* GaGdGe5Mn6 (P6mm): PBE+U lattice constant a 5.190 Å, lattice constant c 8.185 Å
* ordered AuBr0.5I0.5 (Amm2), (010) in-plane biaxial strain of -1%: PBE+D3(BJ) lattice constant a 3.766 Å, lattice constant b 7.008 Å, lattice constant c 8.336 Å, density 9.068 g/cm³, mean distance to the nearest neighbour 2.608 Å, shortest distance from I to its first shell of neighbours 2.668 Å
* MgO3Si (R3c), uniaxially strained by -2.4% along [1-100]: PBEsol lattice constant a 4.767 Å, lattice constant c 12.49 Å, density 4.006 g/cm³, mean distance to the nearest neighbour 1.798 Å, shortest distance from Si to its first shell of neighbours 1.748 Å, longest distance from Si to its first shell of neighbours 1.876 Å; vs observed: unstrained MgO3Si (phase not stated): density = 3.192 g/cm³ (298 K)
* LiNbO3-type MnO3Ti, (0001) in-plane biaxial strain of -1.5%: PBEsol lattice constant a 5.040 Å, lattice constant c 14.05 Å, density 4.861 g/cm³, mean distance to the nearest neighbour 1.913 Å, shortest distance from Mn to its first shell of neighbours 2.033 Å, longest distance from Mn to its first shell of neighbours 2.174 Å; vs observed: unstrained MnO3Ti (LiNbO3 structure (MnO3Ti II), R3c): a = 5.205, c = 13.7 Å; unstrained MnO3Ti (LiNbO3 structure (MnO3Ti-II), R3c): density = 4.68 g/cm³
* S5TaV (I4mm), at 4 GPa: r2SCAN lattice constant a 6.274 Å, lattice constant c 10.40 Å, density 3.181 g/cm³, mean distance to the nearest neighbour 2.180 Å, mean distance from the S site to its 2 nearest neighbours 2.241 Å
* Al2LaO6Y (R32): r2SCAN lattice constant a 5.317 Å, lattice constant c 12.90 Å, density 5.959 g/cm³, mean distance to the nearest neighbour 1.988 Å, shortest distance from Al to its first shell of neighbours 1.888 Å, longest distance from Al to its first shell of neighbours 1.910 Å
* α-Ge3N4, uniaxially strained by -0.75% along [1-100]: PBEsol lattice constant a 8.183 Å, lattice constant c 5.956 Å, density 5.242 g/cm³, mean distance to the nearest neighbour 1.832 Å, shortest distance from N to its first shell of neighbours 1.824 Å, longest distance from N to its first shell of neighbours 1.851 Å; vs observed: unstrained Ge3N4 (α, P31c): a = 8.196, c = 5.93 Å, density = 5.25 g/cm³
* ordered In0.5Al0.25Ga0.25As (Pm), uniaxially strained by +1% along [100]: PBEsol lattice constant a 7.237 Å, lattice constant b 4.127 Å, lattice constant c 20.41 Å, density 5.115 g/cm³, mean distance to the nearest neighbour 2.501 Å, shortest distance from Al to its first shell of neighbours 2.456 Å
* PbFe2SnO6 (R3): PBEsol lattice constant a 5.386 Å, lattice constant c 14.10 Å, density 7.504 g/cm³, mean distance to the nearest neighbour 2.006 Å
* LiPt2Sn (P63/mmc), (0001) in-plane biaxial strain of +0.75%: r2SCAN lattice constant a 4.499 Å, lattice constant c 8.100 Å, density 12.06 g/cm³, mean distance to the nearest neighbour 2.683 Å, shortest distance from Li to its first shell of neighbours 2.690 Å, longest distance from Li to its first shell of neighbours 3.294 Å
* V2W3 (C2/m), uniaxially strained by +3.6% along [001]: PBEsol lattice constant a 12.45 Å, lattice constant b 4.290 Å, lattice constant c 2.797 Å, density 14.68 g/cm³, mean distance to the nearest neighbour 2.592 Å, shortest distance from V to its first shell of neighbours 2.579 Å
* CuMgO2 (P4mm): rev-vdW-DF2 lattice constant a 3.903 Å, lattice constant c 10.32 Å, density 3.796 g/cm³, mean distance to the nearest neighbour 1.962 Å, shortest distance from O to its first shell of neighbours 1.954 Å, longest distance from O to its first shell of neighbours 1.968 Å
* Li2Cr3VO8 (C2/m): PBE+U lattice constant a 10.16 Å, lattice constant b 5.992 Å, lattice constant c 5.890 Å, β of the conventional cell 124.6 °
* monoclinic HfO2 (P21/c): PBE lattice constant a 5.141 Å, lattice constant b 5.190 Å, lattice constant c 5.325 Å, density 9.984 g/cm³, mean distance to the nearest neighbour 2.080 Å, β of the conventional cell 99.69 °; vs observed: a = 5.116, b = 5.172, c = 5.295 Å (on the paper's own axes), density = 10.108 g/cm³ (monoclinic, baddeleyite type, 298 K, X-ray density)
* Al2B4N3P3 (Cm), (001) in-plane biaxial strain of -2%: PBE+D3(BJ) lattice constant a 13.74 Å, lattice constant b 2.815 Å, lattice constant c 8.720 Å, density 2.615 g/cm³, mean distance to the nearest neighbour 1.633 Å, shortest distance from P to its first shell of neighbours 1.756 Å
* Pt3NiGeSi3 (Pm), +3% uniaxial strain along [001]: r2SCAN lattice constant a 5.474 Å, lattice constant b 3.520 Å, lattice constant c 6.152 Å, density 11.22 g/cm³, mean distance to the nearest neighbour 2.410 Å, shortest distance from Ge to its first shell of neighbours 2.438 Å
* O8ScTa2Y (P2): PBEsol lattice constant a 4.961 Å, lattice constant b 5.651 Å, lattice constant c 5.178 Å, density 7.149 g/cm³, mean distance to the nearest neighbour 1.965 Å, β of the conventional cell 93.42 °
* CoO6Sb2Sc (C2/c): PBE+U lattice constant a 9.873 Å, lattice constant b 5.830 Å, lattice constant c 9.836 Å, β of the conventional cell 108.6 °
* Cu3SSe2 (P3m1): PBE lattice constant a 3.923 Å, lattice constant c 17.30 Å, density 5.481 g/cm³, mean distance to the nearest neighbour 2.335 Å
* CuAu-ordered Al0.5In0.5As (P-4m2), (001) in-plane biaxial strain of +1.2%: PBEsol lattice constant a 4.208 Å, lattice constant c 5.796 Å, density 4.719 g/cm³, mean distance to the nearest neighbour 2.522 Å, shortest distance from As to its first shell of neighbours 2.487 Å, longest distance from As to its first shell of neighbours 2.626 Å
* NiPd (Pm-3m), at 1.5 GPa: PBEsol lattice constant a 2.927 Å, density 10.93 g/cm³, mean distance to the nearest neighbour 2.535 Å, mean distance from the Pd site to its 8 nearest neighbours 2.535 Å
* B27 SiTi, uniaxially strained by +1.5% along [010]: PBE lattice constant a 6.490 Å, lattice constant b 3.703 Å, lattice constant c 5.000 Å, density 4.199 g/cm³, mean distance to the nearest neighbour 2.496 Å, shortest distance from Ti to its first shell of neighbours 2.570 Å; vs observed: SiTi (Pnma): a = 6.55, b = 3.64, c = 4.99 Å (published cell of synthetic SiTi, on the paper's own axes); unstrained SiTi (orthorhombic, Pnma): density = 4.32 g/cm³ (theoretical density)
* Ta2O5 (Pbam): PBEsol lattice constant a 5.703 Å, lattice constant b 11.96 Å, lattice constant c 3.572 Å, density 6.024 g/cm³, mean distance to the nearest neighbour 1.864 Å, shortest distance from O to its first shell of neighbours 1.821 Å; vs observed: Ta2O5 (phase not stated): density = 8.2 g/cm³ (printed as specific gravity)
* FeNi4Pt2 (R-3m), (0001) in-plane biaxial strain of -2.4%: PBE lattice constant a 2.590 Å, lattice constant c 44.69 Å, density 13.07 g/cm³, mean distance to the nearest neighbour 2.524 Å, shortest distance from Pt to its first shell of neighbours 2.590 Å, longest distance from Pt to its first shell of neighbours 2.701 Å